DFT results

crystal, space group, case, method, remark, result, experiment
NiAs-type CrSb, P63/mmc, "(11-20) surface, 6.0 Å film", DFT-PBE, -, surface formation energy 1.09 J/m^2, -
CdMnCl4, "C2/m, no. 12", "2D sheet, 2 layers", DFT-HSE06, -, largest local magnetic moment (spin contribution) 4.578 μB, -
CoNiGeSi, Pmm2, -, DFT-r2SCAN, -, average volume per atom 11.9 A^3/atom, -
Fe2CoNi, P4/mmm, "(110) surface, 5.1 Å film", vdW-DF-C09, -, WF 4.59 eV, -
NiSi(010) slab, "Pmmn, no. 59", 16.4 Å film, DFT (LDA), -, WF 5.10 eV, NiSi (Pnma): work function 4.84 eV (approximate value)
Sr2HfRuO6, "I4/m, no. 87", "F_O defect (6-fold site), 16.7% F", DFT-r2SCAN, doubtful, DOS near EF (about ±0.4 eV) 0.144 states/eV per atom; spin polarisation of the electronic states near the Fermi level -86.69 %, -
wurtzite MgTe, -, -, MACE-MPA-0 (machine-learned potential), -, average volume per atom 34.5 A^3/atom, volume 32.42 Å³/atom (diffraction)
Cr2Si2TeS5, -, 2D sheet, DFT-HSE06, not the ground state, largest local magnetic moment (spin contribution) 3.183 μB, -
MgZn3O4, "I-42m, no. 121", "Al_Zn defect (site 2 of 2), 1 in 12", SevenNet-l3i5+D3(BJ) (machine-learned potential), -, ΔE_sub -3.01 eV, -
Nb, "Im-3m, no. 229", "N_i^{×} defect, 32-atom cell", DFT-PBE, -, maximum host-atom displacement Δr_max 0.393 Å, -
GaAl2N3, "Cm, no. 8", "V_Al^{×} defect (site 4 of 4), 36-atom cell, from the pure elements", DFT-r2SCAN, -, E_f 9.51 eV, -
Sr2ZrTiO6, I4/m, -, DFT-r2SCAN, -, average volume per atom 12.9 A^3/atom, -
PtCu2(100) slab, "I4/mmm, no. 139", 5.5 Å film, DFT-r2SCAN, -, WF 5.21 eV, -
InGaPAs, Pm, "(010) surface, 14.2 Å film", HSE06@PBE, -, calculated Eg 1.60 eV, -
Ga2AlAs3, "P3m1, no. 156", "V_Al^{×} defect, 24-atom cell, from the pure elements", DFT-PBE, doubtful, E_f 3.46 eV, -
InAlO3, "Cm, no. 8", -, DFT-PBEsol, -, highest Γ-point phonon frequency of the simulation cell 754.6 cm⁻¹, -
RhAsI, P3m1, -, PBE+D3(BJ), -, DOS near EF (about ±0.4 eV) 0.449 states/eV per atom, -
GeSi3C3Sn, "Pm, no. 6", -, AM05, -, DOS near EF (about ±0.4 eV) 0.084 states/eV per atom, -
GeSb2Se4, "R-3m, no. 166", "Sb_i^{×} defect, 28-atom cell", DFT-PBE, -, DOS near EF (about ±0.4 eV) 0.424 states/eV per atom, -
InVC2(11-20) slab, "R3m, no. 160", 10.2 Å film, DFT-PBEsol, -, electron affinity 3.91 eV, -
AgGaS2, -, "(110) film, about 8 Å thick (on the ordered crystal's own axes), with Te for the outermost S", DFT-r2SCAN, -, E_vac − E_VBM 5.80 eV, -
FeSb(11-20) slab, "P63/mmc, no. 194", 6.0 Å film, DFT-PBE, -, average distance from each atom to its closest neighbor 2.555 Å; vertical distance between the film's topmost and bottommost nuclei 4.058 Å; smallest interatomic separation 2.504 Å, -
GaAlAsSb, "R3m, no. 160", "Ga_As^{×} defect, 28-atom cell, from the pure elements", MACE-MPA-0 (machine-learned potential), -, E_f 1.22 eV, -
body-centered cubic Ta(001) slab, -, 21.3 Å film, AM05, doubtful: it includes the strain energy of another functional's geometry, surface formation energy 2.75 J/m^2, "Ta (bcc, Im-3m): mean surface energy 2.9 J/m² (best value, extrapolated to 0 K)"